{"formula": "CsBa7Ni9Ru3Zn4GeAs15", "sg": "Pmm2", "xc": "r2SCAN meta-GGA", "V/N [Å^3/atom]": 21.5}
{"formula": "Ho2ScHfB8", "sg": "P6/mmm", "xc": "DFT (PBEsol)", "V/N [Å^3/atom]": 10.6}
{"formula": "Se2S7", "sg": "P31", "xc": "r²SCAN+rVV10", "V/N [Å^3/atom]": 28.4}
{"formula": "Tl2GeS2", "sg": "P-3m1", "xc": "vdW-DF3-opt2", "V/N [Å^3/atom]": 25.8}
{"formula": "SrTh3Sb2", "sg": "P4/nmm", "xc": "r²SCAN+rVV10", "V/N [Å^3/atom]": 31.7}
{"formula": "NiCo4Te10", "sg": "C2/m", "xc": "DFT (PBEsol)", "V/N [Å^3/atom]": 21.5}
{"formula": "Co5ZnGeSi", "sg": "Pmmn", "xc": "r2SCAN meta-GGA", "V/N [Å^3/atom]": 11.1}
{"formula": "ordered GeSe0.8S0.2", "sg": "C2/m", "xc": "HSEsol", "V/N [Å^3/atom]": 21.0}
{"formula": "PbTa2O7", "sg": "C2/c", "xc": "r2SCAN meta-GGA", "V/N [Å^3/atom]": 12.7}
{"formula": "cubic TiS2", "sg": "Fd-3m", "xc": "r²SCAN+rVV10", "V/N [Å^3/atom]": 19.3, "lab value": "TiS2 (C2/m): volume = 39.12 Å³/atom (diffraction)"}
{"formula": "AlTa2CS2", "sg": "P63/mmc", "xc": "r²SCAN+rVV10", "V/N [Å^3/atom]": 14.5}
{"formula": "HfOTe", "sg": "P4/nmm", "xc": "r2SCAN meta-GGA", "V/N [Å^3/atom]": 20.3}